When Mn₂PdF₆ (space group P4₂/mnm, #136) is calculated with r2SCAN+U, the site magnetic moment (max.) is 4.22 μ_B, the μ_0M_s is 0.00 T and the ferromagnetic stabilization energy relative to the lowest competing magnetic order is -63 meV per magnetic atom. We ran r²SCAN on Li2Mg2Mn3As4 (space group I-42m) and found that its site magnetic moment (max.) is 4.23 μ_B, its μ_0M_s is 0.00 T and its ferromagnetic stabilization energy relative to the lowest competing magnetic order is -265 meV per magnetic atom. We ran GGA-PBEsol on LaFeO₃ (lanthanum ferrite) (space group R3̄c, #167) and found that its site magnetic moment (max.) is 2.36 μ_B, its μ_0M_s is 0.60 T, its abs((N_↑ − N_↓)/(N_↑ + N_↓)) at E_F is 62 % and its ferromagnetic stabilization energy relative to the lowest competing magnetic order is 69 meV per magnetic atom. As measured, LaFeO3 (Pnma) has an ordered moment of 3.77 μB (powder, for Fe, time-of-flight neutron diffraction). As measured, LaFeO3 (orthoferrite (perovskite), Pnma) has a saturation magnetisation of 0.00829 T (298 K, weak net moment of canted antiferromagnet). We ran r2SCAN+rVV10 on Cu₂PtCl₆ (space group C2/m, #12) and found that its site magnetic moment (max.) is 0.56 μ_B, its μ_0M_s is 0.00 T and its ferromagnetic stabilization energy relative to the lowest competing magnetic order is -9 meV per magnetic atom.